Simulation summary

formula; symmetry; system; functional; remark; result; measured
CaNiZnP2; I-4m2; (100) surface, 7.7 Å film; DFT (PBE); -; E_vac − EF 3.6 eV; -
ZnCdSe₂; Cm, monoclinic; -; DFT (PBE); doubtful: it includes the strain energy of another functional's geometry; E_form -0.6 eV atom⁻¹; -
InGaAsBi; Pmm2, orthorhombic; indium-site tin, 12.5% Sn doping; DFT (PBE); -; "unit cell dimension a 4.451 Å; unit cell dimension b 4.466 Å; c lattice constant 6.379 Å; ⟨d⟩ from the doped site to its 4 NNs 2.828 Å; relative variation of the volume per atom 0.722 %"; -
Cd2In2AlGaO8; R3m; -; MACE-MPA-0 (machine-learned potential); -; average volume per atom 13 Å³/atom; -
ZnPt₃O₆; Cmmm, orthorhombic; neutral interstitial hydrogen atom, 30-atom simulation cell; hybrid DFT (HSE06); doubtful; "total magnetic moment per cell 0.008 Bohr magnetons; maximum local spin moment 0.001 Bohr magnetons"; -
Be₃CS; P3m1, trigonal; neutral interstitial oxygen atom, -1.2% biaxial strain in the (0001) plane of the ordered structure, 35-atom supercell, referenced to the pure elements; rSCAN; doubtful: it includes the strain energy of another functional's geometry; defect formation enthalpy ΔHf -1.3 eV; -
HfTiO₄ (hafnium titanate); C2/m, monoclinic; titanium-site bismuth, 16.7% Bi doping; DFT (r2SCAN); -; "unit cell dimension a 12.82 Å; unit cell dimension b 3.881 Å; c lattice constant 6.856 Å; ⟨d⟩ from the doped site to its 6 NNs 2.216 Å; relative variation of the volume per atom 3.377 %"; -
Si₃C; P4̄m2, tetragonal; silicon-site cobalt (next to 2 C), 1 in every 24 substituted; DFT (PBE); -; "average DOS within approximately ±0.4 eV of the Fermi level 0.239 states/eV per atom; near-EF spin polarization -13.07 %; total magnetic moment per cell 1.03 Bohr magnetons; maximum local spin moment 0.641 Bohr magnetons"; -
scheelite-type zirconium(IV) silicate; -; -; rev-vdW-DF2; -; average volume per atom 10 Å³/atom; volume 9.81 Å³/atom (diffraction)
GeSb₂Te₄ (GST-124); R3m, rhombohedral; 2D form, 1-layer; DFT-LDA; doubtful; electron affinity χ 4.9 eV; -
zinc blende cadmium(II) selenide(110); F4̄3m, cubic; 6.5 Å thick layer; DFT-LDA; -; electron affinity χ 4.3 eV; CdSe (hexagonal, P63mc): electron affinity 4.95 eV
SnCdSrH₂(112̄0); P3m1, trigonal; 9.5 Å thick layer; DFT-LDA; -; electron affinity χ 4.0 eV; -
zinc-blende SiGe; F-43m; Sn substituting for Si, 1 in 16; B3LYP; -; "calculated max. energy gap near EF 1.732 eV; calculated highest occupied to lowest unoccupied eigenvalue gap 1.732 eV"; Si0.5Ge0.5 (alloy, amorphous): optical gap 1.45 eV (film, hydrogenated a-Si,Ge:H, about 50 at.% Ge, glow discharge, Tauc plot)
NiCoFe; P3m1, trigonal; -; EAM (force field); -; bulk elastic modulus 152 GPa; NiCoFe (alloy, Fm-3m): bulk modulus 177 GPa (from single-crystal sound velocities)
TlAuP2; R3m; neutral Au-on-P antisite (next to 1 Au and 3 Tl), 28-atom cell, from the pure elements; DFT (PBEsol); -; defect formation enthalpy ΔHf 0.0 eV; -
ZnRu₂Ge; P4/mmm, tetragonal; neutral zinc vacancy, 32-atom cell, μi = μi(pure element); DFT (PBEsol); -; defect formation enthalpy ΔHf 2.6 eV; -
Ga₆P₅As; R3, rhombohedral; gallium-site lead (site 3 of 4), 1 in every 12 substituted; DFT (PBE); -; "unit cell dimension a 6.858 Å; c lattice constant 19.53 Å; ⟨d⟩ from the doped site to its 4 NNs 2.704 Å; relative variation of the volume per atom 3.865 %"; -
Sn₂CuPd(010); Pnnm, orthorhombic; 7.0 Å thick layer; DFT (PBE); -; γ_surf 0.8 J m-2; -
Ti₃CN₂(101̄0); P3̄m1, trigonal; 10.5 Å thick layer; DFT (PBE); -; γ_surf 3.0 J m-2; -
Al₂InAsSb₂(010); Cm, monoclinic; 6.6 Å thick layer; PBE+D4; -; electron affinity χ 4.7 eV; -
CrTiZrN3; Imm2; (010) surface, 6.6 Å film; MACE-MPA-0 (machine-learned potential); -; γ_surf 1.3 J m-2; -
SnTiHf₂S₈; Pm, monoclinic; 2D form, 1-layer; PBE+D3(BJ); -; calculated band gap 0.7 eV; -
ZrW2; Fd-3m; neutral Zr vacancy, 24-atom cell; DFT (PBE); -; average DOS within approximately ±0.4 eV of the Fermi level 0.771 states/eV per atom; -
Ag (metallic silver); R3̄m, rhombohedral; (101̄1) face, 12.3 Å thick layer; DFT (PBEsol); -; E_vac − EF 4.5 eV; Ag (Fm-3m): work function 4.7 eV (mean of literature values)
β-Sn3N4; P63/m; -; B3LYP; -; calculated band gap 1.7 eV; Sn3N4 (γ, spinel, Fd-3m): band gap 1.55 eV
Bi₂Te₂Se; -; neutral bismuth-on-selenium antisite in a sheet, 35-atom simulation cell; HSEsol; -; ionization energy 5.5 eV; -
HfSrSe₆; -; 2D form; DFT (PBE); doubtful; average DOS within approximately ±0.4 eV of the Fermi level 0.341 states/eV per atom; -
Hf₄S₅ClSe₂; P3m1, trigonal; two solute atoms far from each other; PET-OMat-S (machine-learned potential); doubtful: it includes the strain energy of another functional's geometry; E_int of the pair (< 0 for attraction) 0.120 eV; -
SnSi₇; P4̄3m, cubic; tin-site gallium, 1 in every 4 substituted; DFT (PBE); -; "unit cell dimension a 5.583 Å; ⟨d⟩ from the doped site to its 4 NNs 2.393 Å; relative variation of the volume per atom -1.484 %"; -
Ca2SnO4; Pbam; (010) surface, 9.7 Å film; DFT (PBEsol); -; electron affinity χ 2.4 eV; -
zinc blende cadmium(II) telluride(110); F4̄3m, cubic; 6.9 Å thick layer; PBE0@PBE; -; calculated smallest direct gap 2.942 eV; bulk CdTe (sphalerite, F-43m): band gap 1.5 eV (at Γ)
HfPtSi; Pnma; -; DFT (PBEsol); -; average volume per atom 16 Å³/atom; volume 15.91 Å³/atom (diffraction)